Calculated properties

Compound & Symmetry & System & measured & Method & Remark & Result \\
\hline
tetragonal hafnium oxide & - & vanadium on the hafnium site, 1 of 16 replaced & - & PBEsol & - & total spin magnetic moment of the cell 1 Bohr magnetons; maximum spin magnetic moment on a single atom 0.780 Bohr magnetons \\
Sc$_{2}$PBi & R$\bar{3}$m, rhombohedral & neutral phosphorus vacancy (V$_\text{P}$), 28 atoms per supercell, pure elements as reference & - & MACE-MPA-0 (machine-learned potential) & - & formation energy E$_{f}$ 4.02 eV \\
ordered In$_{0.875}$Ga$_{0.125}$Se$_{0.625}$S$_{0.375}$ & - & tin on the indium site (Sn$_\text{In}$) (site 1 of 7) in a sheet, 1 of 14 replaced & - & PET-OMat-S+D3(BJ) (machine-learned potential) & - & substitution energy 0.62 eV \\
Ru$_{2}$Co$_{3}$ & Immm, orthorhombic & (001) face, d$_{slab}$ = 12.6 Å & - & PBEsol+SOC & doubtful & workfunction 4.58 eV \\
Ni7Al3 & C2/m & (010) surface, 3.6 Å film & - & WC & - & workfunction 4.50 eV \\
Ta5C2N3 & P-6m2 & - & - & PBEsol & - & density of electronic states g(E) within roughly 0.4 eV on either side of the Fermi level 0.433 states/eV per atom \\
LaPt$_{2}$B & P3$_{2}$12, trigonal & barium on the lanthanum site (Ba$_\text{La}$), 1 of 9 replaced & - & TM & - & density of electronic states g(E) within roughly 0.4 eV on either side of the Fermi level 0.316 states/eV per atom \\
CoMoAs2 & P63/mmc & (10-10) surface, 14.8 Å film & - & OFR2 & - & calculated band-gap energy 0.00 eV \\
YGe & C2/c & neutral Ge-on-Y antisite, 32-atom cell, Ge-rich & - & PBEsol & - & formation energy E$_{f}$ 0.98 eV \\
ZrPdSn & Pnma, orthorhombic & (010) face, d$_{slab}$ = 9.0 Å & - & vdW-DF2 & - & density of electronic states g(E) within roughly 0.2 eV on either side of the Fermi level 0.863 states/eV per atom \\
Si2Se & - & sheet & - & BLYP & - & electron affinity χ 4.28 eV \\
In$_{4}$Al$_{3}$Sb$_{7}$ & Cm, monoclinic & - & - & PBEsol+D3(BJ) & - & calculated widest gap in the density of states around E$_{F}$ 0.311 eV; calculated energy gap between occupied and unoccupied states 0.311 eV \\
yttrium monosilicide & Cmcm, orthorhombic & - & YSi (Bf, Cmcm): density 4.5 g/cm³ & r2SCAN & - & crystal density 4.453 g cm⁻³; mean nearest-neighbour (NN) spacing 2.710 angstrom; unit-cell parameter a 4.309 angstrom; cell length b 12.80 angstrom; c 6.325 angstrom; mean nearest-neighbour (NN) distance of yttrium for a coordination number of 6 2.994 angstrom \\
Sr$_{4}$Mg$_{5}$La & P4/mmm, tetragonal & - & - & r2SCAN & - & density of electronic states g(E) within roughly 0.2 eV on either side of the Fermi level 0.930 states/eV per atom \\
In$_{2}$Ga$_{5}$As$_{2}$Sb$_{5}$ & Imm2, orthorhombic & tellurium on the arsenic site (Te$_\text{As}$), 1 of 4 replaced & - & HSE06 & doubtful & substitution energy 0.55 eV \\
Ru$_{2}$PtCuAl$_{2}$ & P4/mmm, tetragonal & zinc on the platinum site (Zn$_\text{Pt}$), 1 of 4 replaced & - & MACE-MPA-0 (machine-learned potential) & - & substitution energy 1.37 eV \\
BaMo2F8 & Immm & - & - & PBEsol & not the ground state; doubtful & electron band mass 2.75 m₀ \\
LaNi$_{2}$O$_{4}$ & C2/c, monoclinic & yttrium on the lanthanum site (Y$_\text{La}$), 1 of 4 replaced & - & r2SCAN & - & unit-cell parameter a 8.101 angstrom; cell length b 9.645 angstrom; c 5.726 angstrom; ⟨d$_{NN}$⟩ (dopant site, 8-fold coordination) 2.376 angstrom; relative change in volume per atom -2.567 % \\
Zr2NiZn3 & - & (10-10) film, about 9 Å thick (on the ordered crystal's own axes), with Hg for the outermost Zn & - & HSE06 & doubtful & workfunction 3.76 eV \\
Cs$_{2}$ZnCl$_{3}$F$_{2}$ & Amm2, orthorhombic & - & - & r2SCAN & - & density of electronic states g(E) within roughly 0.4 eV on either side of the Fermi level 1.106 states/eV per atom \\
Rb$_{2}$NaHgF$_{6}$ & I4/m, tetragonal & cesium on the rubidium site (Cs$_\text{Rb}$), 1 of 6 replaced & - & r2SCAN & - & density of electronic states g(E) within roughly 0.4 eV on either side of the Fermi level 0.496 states/eV per atom \\
InAsS$_{4}$ & I$\bar{4}$, tetragonal & cadmium on the indium site (Cd$_\text{In}$), 1 of 5 replaced & - & vdW-DF-C09 & doubtful: the moment doesn't fit the electron count, so bands are partly filled on this k-mesh & total spin magnetic moment of the cell 0.620 Bohr magnetons; maximum spin magnetic moment on a single atom 0.078 Bohr magnetons \\
CdHg6ZnSe8 & P-42m & neutral Hg vacancy (site 3 of 3), 32-atom cell, from the pure elements & - & PET-OMat-S (machine-learned potential) & - & formation energy E$_{f}$ 1.85 eV \\
La6YSe8 & I4/mmm & neutral Se vacancy (6-fold site), 30-atom cell, from the pure elements & - & r2SCAN & - & formation energy E$_{f}$ 5.01 eV \\
CsCo$_{3}$O$_{6}$ & C2/m, monoclinic & neutral cobalt vacancy (V$_\text{Co}$) (site 2 of 2), 30 atoms per supercell, pure elements as reference & - & PBEsol & - & formation energy E$_{f}$ 4.56 eV \\
chalcopyrite copper aluminum disulfide & I$\bar{4}$2d, tetragonal & oxygen on the sulfur site (O$_\text{S}$), 1 of 16 replaced & - & r2SCAN & - & unit-cell parameter a 5.301 angstrom; c 10.36 angstrom; ⟨d$_{NN}$⟩ (dopant site, 4-fold coordination) 2.419 angstrom; relative change in volume per atom -0.706 % \\
SrP$_{2}$ & P2$_{1}$/c, monoclinic & (001) face, d$_{slab}$ = 5.9 Å & bulk SrP2 (P21/c): band gap 1.3 eV (UV-vis spectroscopy) & PBEsol & - & calculated band-gap energy 0.52 eV \\
ZnSnPSb & I212121 & C substituting for P, 1 in 8 & - & r2SCAN+D3(BJ) & - & substitution energy 2.94 eV \\
HfTiZnGa & I$\bar{4}$m2, tetragonal & neutral hafnium vacancy (V$_\text{Hf}$), 32 atoms per supercell, pure elements as reference & - & MS1 & doubtful: it includes the strain energy of another functional's geometry & formation energy E$_{f}$ 1.93 eV \\
Cr3Ir & Pm-3n & Li substituting for Ir, 1 in 8 & - & r2SCAN-L & - & density of electronic states g(E) within roughly 0.4 eV on either side of the Fermi level 1.265 states/eV per atom \\
ordered In$_{0.8}$Al$_{0.2}$P$_{0.4}$As$_{0.6}$ & Imm2, orthorhombic & neutral arsenic antisite on the indium site (As$_\text{In}$) (site 3 of 4), cell size N$_{atoms}$ = 30 & - & r2SCAN & - & mean radial displacement of the defect's first coordination shell (positive outward) -0.011 angstrom; max. displacement of host atoms 0.043 angstrom \\
Ca$_{3}$SiO$_{4}$Br$_{2}$ & P$\bar{1}$, triclinic & (110) face, d$_{slab}$ = 8.8 Å & - & rVV10 & - & calculated band-gap energy 3.29 eV \\